{"compound": "monoclinic HfZr3Se8", "space_group": "Pm, No. 6", "method": "GGA-PBEsol", "atomic volume [Å3/atom]": 22.5}
{"compound": "rhombohedral In2O3", "system": "(0001)-plane biaxial strain: +3.6%, cell clamped out of plane", "method": "LAK", "m_e* [m₀]": 0.16, "expt.": "unstrained In2O3 (Ia-3): electron mass 0.3 m_e (density-of-states)"}
{"compound": "orthorhombic Ti2SiGe3", "space_group": "C222_1, No. 20", "method": "revPBE", "remark": "doubtful: it includes the strain energy of another functional's geometry", "ΔE relative to the C2 configuration [meV per atom]": -5.860}
{"compound": "tetragonal WSi2", "space_group": "I4/mmm", "system": "-1% uniaxial strain along [001]", "method": "PET-OMat-S (machine-learned potential)", "atomic volume [Å3/atom]": 13.6, "expt.": "unstrained WSi2 (I4/mmm): volume 13.48 Å³/atom (diffraction)"}
{"compound": "Hf2TiN3", "space_group": "I4/mmm", "method": "SevenNet-0 (machine-learned potential)", "atomic volume [Å3/atom]": 11.1}
{"compound": "tetragonal ScAlN2", "space_group": "P4/mmm, No. 123", "method": "GGA-PBE", "hole effective mass m_h* harmonically averaged over directions [m₀]": 0.293}
{"compound": "hexagonal SiC", "space_group": "P6_3/mmc, No. 194", "method": "GGA-PBEsol", "ΔE_f [eV atom⁻¹]": 0.43, "expt.": "SiC (phase not stated): formation enthalpy -65.3 kJ/mol (298 K, marked uncertain)"}
{"compound": "tetragonal Li2MgTa2O7", "space_group": "I4/mmm, No. 139", "method": "SevenNet-l3i5+D3(BJ) (machine-learned potential)", "ΔE_f [eV atom⁻¹]": -2.57}